DFT results

Q: What does DFT-LDA give for CdPbSTe (space group R3m, No. 160)?
A: The volume is 25 Å3/atom.

Q: What does r²SCAN give for Cs2AuCuO2 (space group C2/m, No. 12)?
A: The volume is 28 Å3/atom.

Q: What does PBE+D3(BJ) give for Zr2I3Br3 (space group Pm)?
A: The volume is 34 Å3/atom.

Task: estimate the rigid-ion Morse (force field) result for BaSr2O3 (space group P-3m1, No. 164) (-2% [0001] uniaxial strain).
Answer: volume 18 Å3/atom

Task: estimate the Stillinger-Weber (force field) result for CdHgZn2S4 (space group P1, No. 1) (P1 ordering, 54% unlike pairs).
Answer: volume 22 Å3/atom

In experiments on Ni3Sb (Pmmn), the volume is 13.02 Å³/atom (diffraction).
Task: estimate the GGA-PBEsol result for Ni3Sb (space group P63/mmc, No. 194).
Answer: volume 12 Å3/atom

Q: What does PET-OMat-S (machine-learned potential) give for W3MoSi8 (space group P2/m)?
A: The volume is 14 Å3/atom.

In experiments on CuSiO3 (R-3) at ambient pressure, the volume is 15.50 Å³/atom (diffraction).
Q: What does PBE+D3(BJ) give for CuSiO3 (space group Pmn21) (at 0.5 GPa)?
A: The volume is 12 Å3/atom.